Calculated properties

r2SCAN gives Ba2BrH3 (space group P-3m1) a density of 4.528 g/cm³, a mean distance to the nearest neighbour of 2.777 Å, a lattice constant a of 4.457 Å, a lattice constant c of 7.623 Å and a mean distance from the Br site to its 20 nearest neighbours of 3.865 Å. Experimentally, Ba2BrH3 (P-3m1) has a = 4.449 Å (single crystal, single-crystal X-ray diffraction). HSE06 predicts that CoPd7 (space group Fm-3m) has a volume of 15 Å³ per atom. HISS gives SbNS2Cl6 (space group Immm) a computed band gap of 3.4 eV. HSE06 gives SnTaZr2 (space group Cmcm) (remark: without LO-TO splitting) a highest zone-center phonon frequency of 233 cm⁻¹.